crystal; symmetry; theory; remark; result; experimental value
V6O13; C2/m; r2SCAN; the magnetic order is undecided; "largest local moment 0.75 μB; saturation magnetization 0.22 T; unsigned degree of spin polarisation at E_F 100 %; energy gain of the FM state over the most stable alternative spin configuration 1 meV per magnetic atom"; -
dibarium ferrite; No. 4; r2SCAN; -; "largest local moment 3.43 μB; saturation magnetization 0.00 T; energy gain of the FM state over the most stable alternative spin configuration -336 meV per magnetic atom"; BaFeO2.5 (monoclinic vacancy-ordered perovskite, P21/c): ordered moment 3.8 μB (for Fe, 300 K, neutron powder diffraction)
BiMnO3; C2/c; r2SCAN+U; -; largest local moment 3.42 μB; BiMnO3 (monoclinic perovskite, C2): ordered moment 3.2 μB (for Mn, 20 K, neutron powder diffraction)
UTcB4; Cmmm; r2SCAN; -; "largest local moment 1.35 μB; saturation magnetization 0.00 T; unsigned degree of spin polarisation at E_F 0.0 %; energy gain of the FM state over the most stable alternative spin configuration -21 meV per magnetic atom"; -